DFT results

- Cs2PbCl6 in Fm-3m, +1.2% biaxial strain in the (001) plane: PBEsol lowest optical phonon at the zone centre (negative if imaginary) 37.76 cm⁻¹
- cubic Cs2AgSbCl6, at 6 GPa: MACE-MPA-0 (machine-learned potential) volume 27.2 Å³/atom; vs experimental value: Cs2AgSbCl6 (Fm-3m) at ambient pressure: volume = 30.32 Å³/atom (213 K, diffraction)
- half-Heusler HfPtGe in F-43m: PBEsol lattice constant a 6.113 Å, density 12.98 g/cm³, mean distance to the nearest neighbour 2.647 Å, shortest distance from Hf to its first shell of neighbours 2.647 Å, longest distance from Hf to its first shell of neighbours 2.647 Å
- NbTa2C3 in P-3m1: PET-OMat-S (machine-learned potential) energy of formation -0.60 eV/atom
- low cristobalite (SiO2): LDA energy of formation -3.14 eV/atom; vs experimental value: formation enthalpy = -215.95 kcal/mol (β-cristobalite, 298 K, low-temperature form, below 523 K)
- TaWMoN3 in P3m1, no. 156: PBEsol (remark: without LO-TO splitting) top optical phonon 533 cm-1
- half-Heusler VFeSb, at 2 GPa: HSE06 computed band gap 1.39 eV
- w-BN in P63mc, no. 186, +3% shear strain between [1-100] and [0001]: PET-OMAD-S (machine-learned potential) energy relative to the unstrained cell 5.096 meV/atom, shear stress 9.199 GPa
- LaAlGe in I41md, no. 109, +1.2% biaxial strain in the (001) plane: PBEsol volume 23.2 Å³/atom; vs experimental value: unstrained LaAlGe (I41md): volume = 23.23 Å³/atom (diffraction)
- GaBAs2 in P-4m2, no. 115, -2% biaxial strain in the (001) plane: PBE energy relative to the unstrained cell 8.262 meV/atom, mean in-plane stress, positive in tension -3.677 GPa
- rock-salt SrS in Fm-3m, +0.5% uniaxial strain along [001]: MACE-MPA-0 (machine-learned potential) volume 27.9 Å³/atom; vs experimental value: unstrained SrS (Fm-3m): volume = 27.14 Å³/atom (diffraction)
- Ti2NbB6 in R-3m, no. 166: PBEsol bulk modulus 279 GPa
- zincblende AlSb: LDA volume 28.4 Å³/atom; vs experimental value: volume = 28.86 Å³/atom (diffraction)
- antifluorite Li2Te: PBEsol computed smallest direct gap 3.098 eV
- Al2Sn in Fm-3m, no. 225: PBEsol (remark: without LO-TO splitting) top optical phonon 186 cm-1
- ZrC2 in P6/mmm, no. 191: PBE volume 9.9 Å³/atom
- elpasolite Rb2NaInF6, on the lattice of Cs2NaInF6: PBEsol Poisson's ratio (Hill average) 0.245, longitudinal speed of sound in a polycrystal 3.547 km/s, transverse speed of sound in a polycrystal 2.061 km/s, elastic Debye temperature 262.5 K
- AgRu3 in I4/mmm: PET-OMat-S (machine-learned potential) energy of formation 0.55 eV/atom
- LuBi2O4I in P4/mmm, no. 123: PBEsol computed band gap 1.45 eV
- NbMoGe4 in P4/mmm: PET-OMat-S (machine-learned potential) energy of formation -0.20 eV/atom
- Ru3Ir in P-6m2, no. 187: RPBE volume 14.2 Å³/atom
- YNiSb in F-43m, +3% uniaxial strain along [001]: PET-OMat-S (machine-learned potential) volume 21.8 Å³/atom; vs experimental value: unstrained YNiSb (F-43m): volume = 20.96 Å³/atom (diffraction)
- Al4As3P in P-43m, no. 215: PBEsol bulk modulus 76 GPa
- rhombohedral GeTe, +3% biaxial strain in the (11-20) plane, other dimensions held: LDA lowest optical phonon at the zone centre (negative if imaginary) 73.56 cm⁻¹